Simulation summary

Formula	Space group	System	Functional	Remark	Result	experimental value
Al2CoNi	Fm-3m	-	optB88-vdW	without LO-TO splitting	highest zone-center phonon 337 cm⁻¹	-
AgInB2C2	P-3m1	-	PBEsol	-	calculated band gap 0.00 eV	-
bcc lanthanum metal	-	-	PBE	doubtful: the cell is unstable against strain in DFT	elastic constant C11 -12.61 GPa; elastic constant C12 45.51 GPa; elastic constant C44 6.81 GPa	C44 = 10 GPa (bcc, bcc phase, stabilised by temperature)
Be12V	I4/mmm	-	revTPSS	-	magnetic moment 0.04 μB per atom	-
GeSi2	P-3m1	+3.6% biaxial strain parallel to (0001)	Tersoff (force field)	-	volume 22.0 Å³ per atom	-
Nb2S7SeW2	P3m1	-3% axial strain in the [1-100] direction	rev-vdW-DF2	-	density of states within about 0.4 eV of the Fermi level 0.370 states/eV per atom	-
CdNb2O7Zn	C2	-	MACE-MPA-0+D3(BJ) (machine-learned potential)	without LO-TO splitting	highest zone-center phonon 782 cm⁻¹	-
ordered Cd0.5Hg0.5Te	Cm	Cm-ordered, unlike-pair fraction 56%	r²SCAN	-	formation energy -0.38 eV per atom	-
Mg2S3SeZn2	P3m1	+2.4% biaxial strain parallel to (10-10)	PBEsol	-	electron effective mass 0.18 electron masses	-
Sc4AlN5	R-3m	-	PET-MAD-S 1.6 (machine-learned potential)	without LO-TO splitting	highest zone-center phonon 720 cm⁻¹	-
GePt2Ru2Si	R3m	-	r2SCAN+rVV10	-	formation energy -0.34 eV per atom	-
Co3Fe7NiPd3	P4mm	+2.4% biaxial strain parallel to (001)	PBE	-	lattice constant a 2.794 Å; lattice constant c 22.68 Å; density 8.871 g/cm³; mean distance to the nearest neighbour 2.535 Å; shortest distance from Pd to its first shell of neighbours 2.677 Å; longest distance from Pd to its first shell of neighbours 2.794 Å	-
Br2ClNi2P	-	ultrathin sheet, uniaxial ΔL/L0 = +3% along the in-plane direction orthogonal to a shortest lattice vector	PBE	doubtful	work function 5.58 eV	-
SrAl4	I4/mmm	+1.5% biaxial strain in the (110) plane	PW91	-	volume 23.0 Å³ per atom	-
WC-type vanadium(III) nitride	-	+3% axial strain in the [1-100] direction	PBEsol	-	volume 8.5 Å³ per atom	unstrained VN (Fm-3m): volume = 8.77 Å³/atom (diffraction)
silicon(IV) oxide	P3121	-	GW (G₀W₀@PBE)	-	calculated band gap 9.02 eV	band gap = 8.9 eV (α-quartz)